Simulation summary

Q: What does HSE give for Ge3Te2O12 (R-3)?
A: The computed band gap is 1.77 eV.

Task: estimate the HSE result for MgPdSe (F-43m).
Answer: computed band gap 0.00 eV

Q: What does r²SCAN give for Mo6CdB6 (No. 119)?
A: The computed band gap is 0.00 eV.

Task: estimate the HSE result for HfPtSn (No. 216).
Answer: computed band gap 1.22 eV

Task: estimate the HSE result for monoclinic silver(I) carbonate.
Answer: computed band gap 1.88 eV
When Ag2CO3 (P21/m) is measured, the band gap is 2.5 eV (monoclinic).

Task: estimate the r²SCAN result for KUO3 (Pm-3m).
Answer: computed band gap 1.66 eV

Q: What does HSE give for LuIn3O6 (R32)?
A: The computed band gap is 3.05 eV.

Task: estimate the PBE0 result for CaAlBO4 (Pnma).
Answer: computed band gap 7.58 eV

Q: What does HSE give for MgBe3S4 (No. 31)?
A: The computed band gap is 4.96 eV.

Task: estimate the r²SCAN+rVV10 result for ScNbC2 (No. 166).
Answer: computed band gap 0.00 eV

Task: estimate the r²SCAN+rVV10 result for RuSi (P4/nmm).
Answer: computed band gap 0.00 eV
As measured, RuSi (P213) has a band gap of 0.31 eV (activated resistivity).

Task: estimate the DD-r²SCANH with spin-orbit coupling result for Cs3Cu2Cl5 (No. 62).
Answer: computed band gap 6.09 eV

Q: What does HSE give for Ba16OSe15 (No. 229)?
A: The computed band gap is 2.78 eV.

Task: estimate the G0W0 with spin-orbit coupling result for NaLiTlMgSbSe4 (No. 160).
Answer: computed band gap 1.16 eV

Q: What does HSE give for CdGe3Se4 (R3m)?
A: The computed band gap is 0.00 eV.

Q: What does HSE give for Sr3Bi8CdO24 (No. 162)?
A: The computed band gap is 2.26 eV.

Q: What does HSE give for CuZn14Hf13O42 (P1)?
A: The computed band gap is 1.27 eV.

Q: What does HSE give for ScCrTa2O8 (Imm2)?
A: The computed band gap is 3.92 eV.

Task: estimate the HSE result for AuRhS2 (No. 160).
Answer: computed band gap 1.28 eV

Task: estimate the r²SCAN+rVV10 result for SrPd(SO3)2 (No. 2).
Answer: computed band gap 2.49 eV

Task: estimate the HSE06+D3 result for Pb2Sb3O9Br (No. 148).
Answer: computed band gap 3.29 eV

Task: estimate the HSE result for Li3CoSn2O8 (No. 2).
Answer: computed band gap 1.53 eV

Task: estimate the r²SCAN result for KSc5Ir4Au2 (No. 123).
Answer: computed band gap 0.00 eV

Q: What does HSE give for La3Bi5Sc7IrO24 (No. 1)?
A: The computed band gap is 3.27 eV.